Relaxed structures from a DFT study of Co on Pb's site in PbS (Fm-3m)

They can include metastable forms and reference structures, such as a clean host or a free molecule. Learned potentials proposed many of the starting structures, and made any amorphous part.

A periodic cell (1 Co, 26 Pb and 27 S atoms, net moment 3 μB), relaxed in DD-RSH-CAM:
54
Lattice="8.9129 0 -8.9129 0 8.9129 -8.9129 8.9129 8.9129 0" pbc="T T T"
Pb 11.903 11.876 -17.771
Pb 14.964 14.948 -17.777
S 8.91 8.909 -15.042
S 11.842 11.872 -14.902
S 14.815 14.855 -14.931
Pb 5.998 8.921 -14.845
Pb 8.978 11.875 -14.845
Pb 11.943 14.863 -14.805
S 8.85 5.942 -11.956
S 8.851 11.849 -11.963
S 14.794 11.861 -11.951
S 5.89 8.901 -11.941
Pb 8.932 8.922 -11.903
S 11.841 8.904 -11.916
S 11.812 14.856 -11.928
Pb 6.001 5.951 -11.832
Pb 11.933 5.952 -11.826
Pb 2.992 8.921 -11.839
Pb 6.001 11.887 -11.833
Pb 11.931 11.889 -11.829
Pb 8.972 14.947 -11.783
S 8.848 2.375 -8.985
S 5.876 5.943 -8.979
S 11.775 5.96 -8.954
S 8.812 8.928 -9.023
S 5.869 11.849 -8.979
S 11.778 11.853 -8.952
S 8.848 15.448 -8.985
Pb 6.053 2.893 -8.864
Pb 2.999 5.967 -8.857
Pb 8.964 6.069 -8.87
S 2.788 8.909 -8.919
Pb 5.932 8.922 -8.906
Pb 11.945 8.919 -8.87
S 14.733 8.906 -8.928
Pb 8.967 11.805 -8.867
Co 0.365 8.912 -8.553
S 8.874 5.958 -6.055
S 8.876 11.856 -6.053
S 5.902 2.951 -6.018
S 2.929 5.939 -5.989
S 5.915 8.903 -5.987
S 11.869 8.906 -5.964
Pb 3.031 2.98 -5.891
Pb 0.066 5.968 -5.924
Pb 6.007 5.951 -5.903
Pb 3.05 8.921 -5.87
Pb 8.967 8.919 -5.891
Pb 6.005 11.89 -5.905
S 8.901 8.905 -3.1
S 2.899 2.951 -3.016
S 5.882 5.94 -3.037
Pb 0.06 2.894 -2.868
Pb 6.014 8.921 -2.909

A periodic cell (1 Co, 26 Pb and 27 S atoms, charge -1, net moment 2 μB), relaxed in DD-RSH-CAM:
54
Lattice="8.9129 0 -8.9129 0 8.9129 -8.9129 8.9129 8.9129 0" pbc="T T T"
Pb 11.87 11.863 -17.791
Pb 14.916 14.913 -17.803
Pb 8.952 5.991 -14.861
Pb 6.01 8.921 -14.881
Pb 11.86 8.904 -14.862
Pb 8.95 11.843 -14.855
S 11.837 11.877 -14.894
S 14.817 14.854 -14.874
S 8.893 8.92 -14.762
Pb 11.918 14.851 -14.841
Pb 5.993 5.941 -11.851
S 8.894 5.926 -11.917
Pb 2.984 8.885 -11.862
S 5.932 8.909 -11.912
Pb 8.92 8.909 -11.916
S 11.892 8.89 -11.936
S 8.884 11.889 -11.918
Pb 11.927 11.869 -11.851
S 14.821 11.882 -11.916
S 11.875 14.816 -11.94
Pb 8.952 2.958 -11.79
Pb 14.887 8.91 -11.821
Pb 5.991 11.888 -11.83
Pb 8.964 14.857 -11.845
Co 9.551 17.208 -9.583
S 11.854 5.907 -8.962
S 11.838 11.868 -8.959
Pb 6.025 2.944 -8.871
S 8.874 3.105 -8.937
Pb 2.993 5.945 -8.893
S 5.91 5.926 -8.931
Pb 8.945 5.912 -8.893
S 2.851 8.896 -8.931
Pb 5.954 8.923 -8.907
Pb 11.927 8.909 -8.893
S 14.75 8.913 -8.924
S 5.881 11.902 -8.939
Pb 8.945 11.886 -8.863
S 8.874 15.005 -8.933
S 8.799 9.031 -8.818
S 5.896 2.978 -5.971
S 2.932 5.928 -5.995
S 8.87 5.937 -5.968
S 11.871 8.902 -5.973
S 8.864 11.915 -5.959
Pb 3.003 2.964 -5.914
Pb 5.984 5.961 -5.915
S 5.896 8.915 -5.938
Pb 8.943 8.92 -5.94
Pb 5.99 11.877 -5.91
S 2.938 2.941 -3.009
S 5.926 5.936 -2.992
Pb 3.003 5.942 -2.94
S 8.89 8.919 -2.87

A periodic cell (1 Co, 26 Pb and 27 S atoms, charge -1, net moment 2 μB), relaxed in DD-RSH-CAM:
54
Lattice="8.9129 0 -8.9129 0 8.9129 -8.9129 8.9129 8.9129 0" pbc="T T T"
S 8.918 8.91 -15.078
Pb 6.024 8.909 -14.871
Pb 8.961 11.831 -14.869
S 11.847 11.866 -14.902
S 14.829 14.864 -14.925
Pb 11.943 14.848 -14.811
S 8.868 5.962 -11.925
S 5.924 8.903 -11.929
Pb 8.93 8.9 -11.923
S 11.846 8.908 -11.907
S 8.874 11.849 -11.924
Pb 5.998 11.882 -11.852
S 14.814 11.857 -11.939
S 11.828 14.866 -11.922
Pb 5.999 5.932 -11.846
Pb 2.997 8.915 -11.842
Pb 11.924 11.875 -11.845
Pb 8.964 14.883 -11.783
S 8.883 2.515 -8.951
S 5.913 5.954 -8.968
S 11.817 5.975 -8.953
Co 0.148 8.9 -9.011
S 14.924 8.897 -8.955
S 5.909 11.845 -8.972
S 11.815 11.863 -8.951
S 8.872 15.303 -8.954
Pb 6.046 2.909 -8.886
Pb 2.985 5.962 -8.867
Pb 8.973 5.968 -8.868
S 2.748 8.919 -8.931
Pb 5.932 8.9 -8.911
S 8.876 8.887 -8.919
Pb 11.98 8.908 -8.881
Pb 2.982 11.849 -8.881
Pb 8.966 11.801 -8.873
Pb 6.047 14.895 -8.877
S 5.92 2.951 -6.01
S 2.934 5.945 -5.996
Pb 0.06 5.975 -5.954
S 8.882 5.972 -6.019
S 5.943 8.904 -6.003
S 11.859 8.904 -5.972
S 8.889 11.847 -6.016
Pb 3.027 2.964 -5.91
Pb 6.003 5.936 -5.911
Pb 2.988 8.91 -5.933
Pb 8.964 8.906 -5.882
Pb 5.997 11.871 -5.919
S 2.918 2.952 -3.008
S 5.9 5.947 -3.029
Pb 0.045 2.925 -2.881
Pb 3.015 5.942 -2.926
Pb 5.982 8.908 -2.937
S 8.895 8.898 -2.77

A periodic cell (1 Co, 26 Pb and 27 S atoms, charge -3), relaxed in DD-RSH-CAM:
54
Lattice="8.9129 0 -8.9129 0 8.9129 -8.9129 8.9129 8.9129 0" pbc="T T T"
Pb 11.834 8.915 -14.879
S 11.859 11.867 -14.887
Pb 17.813 14.891 -14.889
S 14.848 14.853 -14.83
S 8.908 8.93 -14.726
S 8.953 5.928 -11.881
S 5.962 8.933 -11.883
Pb 8.89 8.918 -11.914
S 11.941 8.888 -11.946
Pb 5.968 11.886 -11.856
Pb 11.889 11.866 -11.887
S 14.885 11.901 -11.871
Pb 8.933 14.836 -11.874
S 11.932 14.833 -11.925
Pb 14.879 14.83 -11.885
Pb 11.89 17.793 -11.893
Pb 8.944 2.945 -11.809
Pb 14.878 8.912 -11.838
S 8.937 11.88 -11.849
Co 9.608 17.176 -9.593
Pb 11.858 14.83 -8.951
Pb 5.981 2.947 -8.893
Pb 11.818 2.952 -8.929
S 8.883 3.12 -8.875
S 5.92 5.945 -8.892
Pb 8.892 5.902 -8.915
S 11.876 5.92 -8.942
Pb 14.872 5.981 -8.909
S 2.858 8.894 -8.95
Pb 5.946 8.926 -8.907
Pb 11.913 8.919 -8.892
S 14.729 8.912 -8.914
S 5.913 11.895 -8.91
Pb 8.902 11.899 -8.898
S 11.862 11.865 -8.944
S 8.9 15.029 -8.908
S 8.806 9.039 -8.801
Pb 5.991 0 -5.99
Pb 8.904 2.952 -5.966
S 2.964 5.936 -5.97
Pb 11.865 5.918 -5.984
Pb 5.942 5.954 -5.956
S 11.879 8.889 -5.966
Pb 11.865 11.886 -5.957
S 5.923 2.966 -5.935
S 8.909 5.959 -5.922
S 5.921 8.903 -5.925
Pb 8.905 8.931 -5.947
Pb 5.947 11.88 -5.944
S 8.887 11.916 -5.901
S 3.005 2.942 -3.005
Pb 2.971 5.924 -2.983
S 5.975 5.967 -2.951
S 8.947 8.897 -2.846

A periodic cell (1 Co, 26 Pb and 27 S atoms, charge -3, net moment 2 μB), relaxed in DD-RSH-CAM:
54
Lattice="8.9129 0 -8.9129 0 8.9129 -8.9129 8.9129 8.9129 0" pbc="T T T"
S 8.961 8.926 -15.06
Pb 8.913 11.833 -14.901
S 11.89 11.883 -14.861
Pb 11.885 14.841 -14.867
S 14.876 14.859 -14.867
S 8.911 5.944 -11.864
Pb 11.882 5.944 -11.885
S 5.957 8.897 -11.89
Pb 8.895 8.894 -11.948
S 11.876 8.902 -11.877
Pb 5.946 11.881 -11.887
S 8.908 11.853 -11.872
Pb 11.882 11.867 -11.885
S 14.853 11.868 -11.893
Pb 14.857 14.841 -11.892
S 11.884 14.856 -11.882
Pb 8.922 14.866 -11.846
S 15.115 8.89 -8.958
S 8.926 2.624 -8.918
S 5.988 5.943 -8.93
Pb 8.915 5.874 -8.931
S 11.893 5.971 -8.911
S 2.717 8.928 -8.894
Pb 5.912 8.894 -8.943
S 8.911 8.894 -8.9
Pb 11.933 8.902 -8.896
S 5.954 11.844 -8.935
Pb 8.918 11.832 -8.921
Pb 14.908 11.824 -8.917
S 11.861 11.873 -8.913
Pb 6 14.879 -8.915
Pb 11.827 14.877 -8.925
S 8.921 15.245 -8.912
Pb 6.002 0.002 -6.006
S 5.959 2.957 -5.965
Pb 5.956 5.944 -5.96
S 8.934 5.972 -5.953
S 5.983 8.903 -5.978
S 11.895 8.914 -5.958
Pb 5.951 11.867 -5.953
S 8.931 11.879 -5.965
Pb 8.916 14.884 -6.009
S 2.99 5.954 -5.944
Pb 2.971 8.91 -5.946
Pb 8.941 8.897 -5.91
Pb 11.885 11.886 -5.949
S 2.968 2.96 -2.971
S 5.947 5.937 -2.982
Pb 5.94 8.909 -2.975
Pb 11.85 8.912 -2.942
Pb 8.916 11.841 -2.944
S 8.893 8.901 -2.737
Co 8.976 8.899 -0.085
Pb 2.94 2.936 -0.011

A periodic cell (27 Pb and 27 S atoms), relaxed in HSE06:
54
Lattice="8.9129 0 -8.9129 0 8.9129 -8.9129 8.9129 8.9129 0" pbc="T T T"
Pb 5.953 8.911 -14.866
Pb 8.926 11.879 -14.867
S 11.874 11.879 -14.878
S 8.918 8.918 -14.845
S 14.862 14.845 -14.846
S 8.943 5.944 -11.881
S 5.977 8.928 -11.895
Pb 8.903 8.916 -11.899
S 11.917 8.905 -11.917
S 8.942 11.881 -11.875
Pb 11.878 11.89 -11.878
S 14.88 11.898 -11.882
S 11.922 14.846 -11.909
Pb 14.846 14.85 -11.9
S 8.907 2.988 -8.907
Pb 2.974 5.942 -8.914
S 5.954 5.939 -8.907
Pb 8.909 5.942 -8.922
S 11.886 5.93 -8.93
S 2.966 8.896 -8.939
Pb 5.958 8.915 -8.916
S 8.892 8.937 -8.894
Pb 11.897 8.917 -8.905
S 14.844 8.912 -8.919
Pb 2.987 11.889 -8.909
S 5.936 11.889 -8.924
Pb 8.926 11.879 -8.926
S 11.876 11.867 -8.94
Pb 14.866 11.881 -8.923
S 8.921 14.865 -8.915
Pb 8.931 17.821 -8.93
S 2.977 5.936 -5.961
Pb 5.939 5.955 -5.959
Pb 8.916 8.913 -5.96
S 11.893 8.909 -5.977
Pb 5.953 11.88 -5.95
Pb 2.98 2.972 -5.944
S 5.94 2.959 -5.948
S 8.925 5.947 -5.949
Pb 11.882 5.943 -5.947
Pb 2.982 8.911 -5.937
S 5.942 8.899 -5.944
S 8.917 11.897 -5.934
Pb 8.912 14.857 -5.946
Pb 2.965 0 -2.966
S 3.007 2.958 -3.007
Pb 5.942 2.966 -2.975
Pb 2.959 5.934 -2.976
Pb 8.9 5.939 -2.985
S 5.973 5.955 -2.961
Pb 5.936 8.908 -2.981
S 8.941 8.907 -2.966
Pb 8.908 11.886 -2.987
Pb 5.937 5.945 -0.015
